Simulation summary

Ge$_{2}$TcSi$_{21}$O$_{48}$ [P1] by DFT (r2SCAN) => bulk elastic modulus 40 GPa
Zr$_{6}$Ga$_{2}$C [P2$_{1}$/c] by DFT (r2SCAN) => bulk elastic modulus 107 GPa
Mg$_{8}$RuIr$_{7}$F$_{48}$ [R-3] by DFT (r2SCAN) => bulk elastic modulus 32 GPa
BiSb$_{3}$S$_{6}$ [Pmc2$_{1}$] by r²SCAN+rVV10 => bulk elastic modulus 32 GPa
CoRu6Al [P4/mmm] by DFT (r2SCAN) => bulk elastic modulus 275 GPa
Ca$_{7}$Sn$_{16}$WO$_{32}$ [P1] by DFT (r2SCAN) => bulk elastic modulus 74 GPa
Mg$_{2}$MnPd$_{5}$ [Pbam] by DFT (r2SCAN) => bulk elastic modulus 131 GPa
LaPd$_{6}$As$_{4}$ [P-6m2] by DFT (r2SCAN) => bulk elastic modulus 133 GPa
LiNbTeO6 [R3] by DFT (r2SCAN) => bulk elastic modulus 119 GPa
MgNi2Sb [Fm-3m] by DFT-PBEsol => bulk elastic modulus 127 GPa
Na$_{2}$ZnI$_{4}$ [Pnma] by r²SCAN+rVV10 => bulk elastic modulus 15 GPa
V$_{2}$MoRu [Fm-3m] by DFT-PBEsol => bulk elastic modulus 265 GPa
V3O5 [P-1] by r²SCAN+U => bulk elastic modulus 211 GPa [measured: V3O5 (P2/c): bulk modulus = 269 GPa (single crystal, isothermal, linear PV fit, diamond anvil cell XRD)]
Sr$_{3}$Zn$_{2}$Sb$_{4}$ [C2/m] by DFT (r2SCAN) => bulk elastic modulus 40 GPa
ZrGe$_{3}$ [Cmcm] by DFT (r2SCAN) => bulk elastic modulus 108 GPa
ordered GeSe$_{0.5}$S$_{0.5}$ [Pmc2$_{1}$] by r²SCAN+rVV10 => bulk elastic modulus 30 GPa
CaSbS$_{2}$Br [C2/m] by r²SCAN+rVV10 => bulk elastic modulus 33 GPa
Sb$_{10}$Se$_{3}$ [R-3m] by r²SCAN+D4 => bulk elastic modulus 36 GPa
Zr$_{5}$Sn$_{2}$C$_{3}$ [R-3m] by DFT-PBEsol => bulk elastic modulus 153 GPa
YPdPb [F-43m] by DFT (r2SCAN) => bulk elastic modulus 83 GPa
Nd4TiSn3O14 [R-3m] by DFT (r2SCAN) => bulk elastic modulus 185 GPa
TaW$_{2}$B$_{4}$ [Immm] by DFT (r2SCAN) => bulk elastic modulus 345 GPa
Ta$_{2}$CoSi$_{2}$ [C2/m] by DFT (LDA) => bulk elastic modulus 246 GPa
AgC$_{3}$O$_{5}$N$_{5}$ [P2$_{1}$/c] by DFT (r2SCAN) => bulk elastic modulus 12 GPa
Sr2Cu(BO3)2 [P21/c] by DFT (r2SCAN) => bulk elastic modulus 86 GPa
TiTaC2 [R-3m] by DFT (r2SCAN) => bulk elastic modulus 298 GPa
GdRu$_{4}$Sn$_{4}$Sb$_{2}$ [I-42m] by DFT (r2SCAN) => bulk elastic modulus 132 GPa
Ta$_{3}$W$_{2}$ [I4/mmm] by DFT-PBEsol => bulk elastic modulus 248 GPa [measured: Ta0.6W0.4 (alloy, Im-3m): bulk modulus = 237.9 GPa (298 K, ultrasonic pulse superposition)]
gamma-barium pentafluoroaluminate [P2$_{1}$] by DFT (r2SCAN) => bulk elastic modulus 61 GPa
Sc$_{3}$In$_{5}$ [Cmmm] by DFT (r2SCAN) => bulk elastic modulus 70 GPa
LiZnSb [F-43m] by DFT (r2SCAN) => bulk elastic modulus 47 GPa
SrLa$_{3}$Te$_{4}$ [Cmmm] by r²SCAN+rVV10 => bulk elastic modulus 54 GPa